DFT results

Pb3P4O13 (P-1); r2SCAN; volume 14 Å³ per atom [experimental value: volume = 13.81 Å³/atom (diffraction)]
KEu2I5 (P2_1/c); r2SCAN+rVV10; volume 38 Å³ per atom